GdMgPt (P-62m) by r2SCAN => largest site-resolved magnetic moment 7.17 Bohr magnetons, net magnetization 1.36 T, modulus of the electron spin polarization P(EF) 27 %, energy gain of the FM state over the most stable alternative spin configuration 13 meV per magnetic atom [lab value: saturation moment per atom = 2.407 μB (saturation magnetization)]
Al₂GdLaO₆ (Pmn2₁) by r2SCAN => largest site-resolved magnetic moment 6.88 Bohr magnetons, net magnetization 0.77 T, energy gain of the FM state over the most stable alternative spin configuration 0.0 meV per magnetic atom